At the HSE06 level, a (100) film of BaCuSF (about 8 Å thick, with Cl for the outermost F) shows an E_vac − E_VBM of 5.29 eV.

At the r2SCAN level, the (110) face of LiScAuAl (#216) (4.5 Å film) shows an E_vac − E_VBM of 3.49 eV.

According to HSE06, the (110) surface of Ga2SnTe (I-42d) (6.5 Å film) has an E_vac − E_VBM of 4.70 eV.

According to r2SCAN, a (10-10) film of PbSnS₂ (about 8 Å thick ({211} on the underlying cubic axes), with Sr for the outermost Pb) has an E_vac − E_VBM of 3.41 eV.

According to HISS+SOC, the (100) face of TlHfS₂F (#11) (15.0 Å film) has an E_vac − E_VBM of 6.95 eV.

According to HSE06, a sheet of Pb₂HgO₂Cl₂ (#12) (1 layer) has an E_vac − E_VBM of 6.73 eV.

At the PBEsol level, the (101̄1) face of ilmenite-type CaSnO₃ (13.6 Å film) shows an E_vac − E_VBM of 5.11 eV. When CaSnO3 (Pnma) is measured, the ionisation energy is 8.207 eV (film, 17 nm, in situ UPS).

At the PBEsol level, a (11-20) film of KRhF₆ (about 8 Å thick, with Cl for the outermost F) shows an E_vac − E_VBM of 6.69 eV.